OSb2Se2 (C2/m); hybrid DFT (HSE06); calculated least direct gap: 1.54 eV
GeSe2 (I-42d); hybrid DFT (HSE06); calculated least direct gap: 2.77 eV; vs measured: GeSe2 (P21/c): band gap 2.5 eV (crystalline)
Ca3In4O9 (Cmm2); DFT (r2SCAN); calculated least direct gap: 1.99 eV
BaO11Ta2V2 (R-3m); hybrid DFT (HSE06); calculated least direct gap: 4.11 eV; calculated band gap with spin-orbit coupling: 4.01 eV; vs measured: band gap 2.36 eV (powder, UV-vis diffuse reflectance)
B3InO6 (Ibam); hybrid DFT (HSE06); calculated least direct gap: 4.71 eV; calculated band gap with spin-orbit coupling: 4.28 eV
Mg2O4Sn (P-3m1); hybrid DFT (HSE06); calculated least direct gap: 3.72 eV
Gd6O12W (R-3); hybrid DFT (HSE06); calculated least direct gap: 4.46 eV; calculated band gap with spin-orbit coupling: 4.27 eV
AlInS3 (P6_1); hybrid DFT (HSE06); calculated least direct gap: 3.53 eV; calculated band gap with spin-orbit coupling: 3.44 eV
Ga2GeTe (I-42d); hybrid DFT (HSE06); calculated least direct gap: 1.03 eV; calculated band gap with spin-orbit coupling: 0.85 eV
HfV2O6 (C2/m); hybrid DFT (HSE06); calculated least direct gap: 3.01 eV; density: 5.09 g/cm³; energy above competing phases: 19 meV/atom
B2MgO6Ti (R-3); hybrid DFT (HSE06); calculated least direct gap: 4.69 eV
Ba2HfO4 (I4/mmm); hybrid DFT (HSE06); calculated least direct gap: 5.05 eV; calculated band gap with spin-orbit coupling: 4.85 eV
Hg4ZnSe5 (R3m); HSE06+D3; calculated least direct gap: 0.16 eV; density: 7.79 g/cm³; energy above competing phases: 20 meV/atom
Cu2Se2SiTe2Zn (C2); hybrid DFT (HSE06); calculated least direct gap: 1.39 eV; density: 5.46 g/cm³; energy above competing phases: 16 meV/atom
SmMoO4F (P21/c); hybrid DFT (HSE06) (remark: 4f levels left out); calculated least direct gap: 5.60 eV; calculated band gap with spin-orbit coupling: 5.48 eV
chalcopyrite BCuSe2; hybrid DFT (HSE06); calculated least direct gap: 2.38 eV; calculated band gap with spin-orbit coupling: 2.34 eV; density: 5.68 g/cm³; energy above competing phases: -8 meV/atom
Ba2BiO6Y (Fm-3m); HSE06+D3; calculated least direct gap: 4.34 eV; density: 7.23 g/cm³; energy above competing phases: 9 meV/atom
Li3AuS2 (Ibam); hybrid DFT (HSE06); calculated least direct gap: 2.80 eV; density: 4.56 g/cm³; energy above competing phases: -6 meV/atom
CdCu2SeSnTe3 (Cm); hybrid DFT (HSE06); calculated least direct gap: 0.65 eV
BaO3 (Aea2); PBE0; calculated least direct gap: 5.08 eV; density: 4.53 g/cm³; energy above competing phases: 91 meV/atom
BeMgSe2 (I-42d); hybrid DFT (HSE06); calculated least direct gap: 3.66 eV; calculated band gap with spin-orbit coupling: 3.53 eV
YVO4 (I41/amd); DFT (r2SCAN); calculated least direct gap: 3.33 eV; vs measured: optical gap 4.0 eV (approximate absorption edge)
CaSb4Te7 (P-3m1); hybrid DFT (HSE06); calculated least direct gap: 0.61 eV
Li4O8Sn3 (R-3m); hybrid DFT (HSE06); calculated least direct gap: 4.49 eV; calculated band gap with spin-orbit coupling: 4.49 eV; density: 5.01 g/cm³; energy above competing phases: 45 meV/atom